Benchmark for ScAl3C3 (P63/mmc)

Lattice constant c
- calculated, DFT (PBE): 16.78 Å
- calculated, DFT (PBEsol): 16.64 Å
- calculated, r2SCAN meta-GGA: 16.72 Å
- lab: 16.776 Å

Lattice constant a
- calculated, r2SCAN meta-GGA: 3.346 Å
- calculated, DFT (PBE): 3.361 Å
- calculated, DFT (PBEsol): 3.345 Å
- lab: 3.355 Å

Volume
- calculated, DFT-LDA: 11.09 Å³/atom
- calculated, CHGNet 0.3.0 (machine-learned potential): 11.73 Å³/atom
- calculated, DFT (PBEsol): 11.52 Å³/atom
- calculated, DFT (PBE): 11.73 Å³/atom
- calculated, MACE-MPA-0 (machine-learned potential): 11.6 Å³/atom
- calculated, PET-OMat-S (machine-learned potential): 11.72 Å³/atom
- calculated, PET-OMAD-S (machine-learned potential): 11.51 Å³/atom
- calculated, r²SCANh: 11.53 Å³/atom
- calculated, r2SCAN meta-GGA: 11.58 Å³/atom
- calculated, HSE06 hybrid DFT: 11.52 Å³/atom
- calculated, HSE12s: 11.45 Å³/atom
- calculated, BLYP: 12.2 Å³/atom
- calculated, r²SCAN+rVV10: 11.54 Å³/atom
- calculated, PET-MAD-S 1.6 (machine-learned potential): 11.62 Å³/atom
- lab: 11.68 Å³/atom (diffraction)